Simulation summary

Task: estimate the r²SCAN result for La2Rh4NiPtB2 in I4/mmm.
Answer: density ρ 10.44 g/cm3, average nearest-neighbour interatomic distance 2.272 angstrom, cell length a 6.070 angstrom, c 8.329 angstrom, average distance from Pt to its 2 nearest neighbors 2.170 angstrom and average distance from Ni to its 2 nearest neighbors 1.994 angstrom

Task: estimate the r²SCAN result for double perovskite Ba2ScTaO6.
Answer: density ρ 7.061 g/cm3, average nearest-neighbour interatomic distance 2.196 angstrom, cell length a 8.248 angstrom and Sc-site bond length averaged over the 6 nearest neighbours 2.123 angstrom
In experiments on Ba2ScTaO6 (Fm-3m), a = 8.231 Å (X-ray powder diffraction).

Task: estimate the r²SCAN result for Ni4TiGe3 in Im-3m, No. 229.
Answer: density ρ 8.307 g/cm3, average nearest-neighbour interatomic distance 2.533 angstrom, cell length a 5.849 angstrom and Ti-site bond length averaged over the 8 nearest neighbours 2.533 angstrom

Q: What does r²SCAN give for LiAsN2 in I-42d, No. 122?
A: The density ρ is 4.205 g/cm3, the average nearest-neighbour interatomic distance is 1.867 angstrom, the cell length a is 4.703 angstrom, the c is 7.847 angstrom and the As-site bond length averaged over the 4 nearest neighbours is 1.794 angstrom.

Q: What does r²SCAN give for LaPdGaN in P4/nmm, No. 129?
A: The density ρ is 7.771 g/cm3, the average nearest-neighbour interatomic distance is 2.186 angstrom, the cell length a is 3.931 angstrom, the c is 9.100 angstrom and the Pd-site bond length averaged over the 8 nearest neighbours is 2.635 angstrom.

Task: estimate the r²SCAN result for MgZn3Se4 in P-4m2.
Answer: density ρ 4.720 g/cm3, average nearest-neighbour interatomic distance 2.473 angstrom, cell length a 4.049 angstrom, c 11.51 angstrom and Se-site bond length averaged over the 4 nearest neighbours 2.484 angstrom

Task: estimate the r²SCAN result for Ru4Cu3NiP4 in P-43m, No. 215.
Answer: density ρ 8.142 g/cm3, average nearest-neighbour interatomic distance 2.330 angstrom, cell length a 5.413 angstrom and Cu-site bond length averaged over the 4 nearest neighbours 2.358 angstrom

Q: What does GGA-PBEsol give for NaTiPoTe in R-3m, No. 166?
A: The density ρ is 6.311 g/cm3, the average nearest-neighbour interatomic distance is 2.920 angstrom, the cell length a is 3.988 angstrom, the c is 46.71 angstrom and the Ti-site bond length averaged over the 6 nearest neighbours is 2.841 angstrom.